DFT results

We ran OFR2 on Zn$_{3}$Pd$_{5}$ (No. 65) (-1.5% biaxial strain in the (010) plane) and found that its theoretical bandgap is 0.00 eV.
We ran LDA+SOC on Ni3Sb (P63/mmc) (at 20 GPa) and found that its theoretical bandgap is 0.00 eV.
When Hf$_{6}$Sb$_{2}$As (No. 189) is calculated with HISS+SOC, the theoretical bandgap is 0.00 eV.
We ran PBEsol+DMFT on Al$_{2}$PtRu$_{2}$IrMn$_{2}$ (No. 115) (on the lattice of Mn2IrCo2PtAl2) and found that its theoretical bandgap is 0.00 eV.
We ran r2SCAN+SOC on cadmium metasilicate (No. 167) and found that its theoretical bandgap is 3.35 eV. Experimentally, CdSiO3 (P21/c) has a band gap of 5.1 eV (powder, 10 K, synchrotron UV-VUV luminescence excitation edge).
When Nb8Au (I4/mmm) (-1% biaxial strain in the (001) plane) is calculated with HSE, the theoretical bandgap is 0.00 eV.
We ran HSE on In$_{2}$MnBa$_{2}$O$_{6}$ (No. 166) and found that its theoretical bandgap is 0.75 eV.
When InCrTe$_{4}$ (No. 10) (on the lattice of CrAuTe4) is calculated with HSE, the theoretical bandgap is 0.00 eV.
We ran N12-SX on WO3 (P4/nmm) (+1.5% shear strain between [001] and [100]) and found that its theoretical bandgap is 1.99 eV. Measurements on unstrained WO3 (γ, monoclinic I) find a band gap of 2.6 eV (298 K).
When AgPd$_{2}$La$_{2}$ (No. 65) (-3% biaxial strain in the (001) plane) is calculated with r2SCAN-L, the theoretical bandgap is 0.00 eV.
We ran r²SCAN on strontium orthostannate (No. 138) (+0.5% uniaxial strain along [001]) and found that its theoretical bandgap is 3.55 eV. Experiment gives unstrained Sr2SnO4 (Cmce) an optical gap of 4.6 eV (roughly, at an unstated temperature, by optical absorption).
We ran HSE on BaSe$_{6}$ (No. 15) and found that its theoretical bandgap is 0.45 eV.
When Ag$_{4}$Mo (No. 87) (on the lattice of MoPd4) is calculated with r²SCAN, the theoretical bandgap is 0.00 eV.
We ran PBEsol+U on ordered Sr$_{2}$Sn$_{0.5}$Ge$_{0.5}$O$_{4}$ (No. 65) and found that its theoretical bandgap is 2.58 eV.
When CrTiZr$_{4}$N$_{6}$ (No. 12) is calculated with HSE, the theoretical bandgap is 0.00 eV.
When CuKRbAs (No. 11) is calculated with CAM-B3LYP, the theoretical bandgap is 4.19 eV.